Sr2NbTiO6 (P4/mmm), -0.5% biaxial strain in the (001) plane by PBEsol -> volume 12.3 Å³/atom
In$_{6}$Se$_{7}$ (P2$_{1}$/m) by SevenNet-0 (machine-learned potential) -> energy of formation -0.49 eV/atom
ordered Al$_{0.25}$Ga$_{0.75}$N (P3m1) by AM05 -> mean electron mass 0.20 m_e
EuPt$_{6}$B$_{4}$ (P$\bar{3}$m1) by PBE+U -> lattice constant a 6.166 Å, lattice constant c 5.320 Å
ordered In$_{0.5}$Al$_{1.5}$O$_{3}$ (R3), (0001) in-plane biaxial strain of -1% by PBEsol -> volume 9.3 Å³/atom
SnSiGeO$_{6}$ (P1), (001) in-plane biaxial strain of -3% by r2SCAN -> longest distance from Ge to its first shell of neighbours 1.753 Å, strain normal to the (001) plane 1.500 %
Hf$_{3}$N$_{2}$O$_{3}$ (Cmcm), at a pressure of 4 GPa by PBE -> longest distance from Hf to its first shell of neighbours 2.295 Å, change in volume -2.067 %
Ba2TiSnO6 (Pmm2), +0.8% uniaxial strain along [001] by PBE -> mean electron mass 0.36 m_e
Al2NP (P3m1) by LDA -> calculated band gap 0.00 eV
Ge$_{7}$Si$_{5}$ (P3m1), +3% (10$\bar{1}$0) biaxial strain, out-of-plane dimension fixed by GFN1-xTB (tight binding) -> energy relative to the unstrained cell 20.84 meV/atom, mean in-plane stress, positive in tension 4.325 GPa
TaWS$_{2}$Se$_{2}$ (P3m1), (0001) in-plane biaxial strain of +1.5% by r²SCAN+rVV10 -> volume 20.6 Å³/atom
AlBP2, sheet by PBE -> ionization energy 5.26 eV
MgCdZn$_{2}$S$_{4}$ (P3m1), -1.5% [0001] uniaxial strain by MACE-MPA-0 (machine-learned potential) -> volume 22.3 Å³/atom
Nb$_{3}$MoSe$_{8}$ (Pmm2), +3% (010) biaxial strain, out-of-plane dimension fixed by r2SCAN (remark: doubtful: it includes the strain energy of another functional's geometry) -> energy relative to the unstrained cell 1.981 meV/atom
bismuth-IV, (001) in-plane biaxial strain of +1% by PET-OMat-S (machine-learned potential) -> volume 32.7 Å³/atom; vs measured: unstrained Bi (R-3m): volume = 34.99 Å³/atom (4 K, diffraction)
Ti$_{2}$NiSn (Ama2) by PET-OMat-S (machine-learned potential) -> bulk modulus 115 GPa
lead iodide, sheet, in-plane ε$_{xx}$ = ε$_{yy}$ = +1% by TPSS -> calculated band gap 2.64 eV
15R-zinc sulfide, relaxed from R3m polymorph 2 by MACE-MPA-0 (machine-learned potential) -> energy relative to the R3m (form 1) structure 0.41 meV/atom
ordered GaSb$_{0.75}$As$_{0.25}$ (Cm), (001) in-plane biaxial strain of +1% by MACE-MPA-0 (machine-learned potential) -> energy relative to the unstrained cell 1.601 meV/atom, mean in-plane stress, positive in tension 0.895 GPa
ordered Ga$_{0.75}$Al$_{0.25}$As (Amm2), -1.5% [001] uniaxial strain by PBE -> longest distance from Ga to its first shell of neighbours 2.495 Å, mean transverse strain 0.481 %
In2AlGaO6 (R3), +2% biaxial strain in the (0001) plane, other dimensions held by AM05 -> calculated smallest direct gap 1.846 eV
LaFeSe$_{3}$ (R3m) by PBE -> volume 24.0 Å³/atom
hafnium monosilicide (Cmmm), lattice fixed to that of TiSi by WC -> mean Fermi velocity 6.966 10⁵ m/s
WMo$_{2}$ (C2/m) by r2SCAN -> volume 15.7 Å³/atom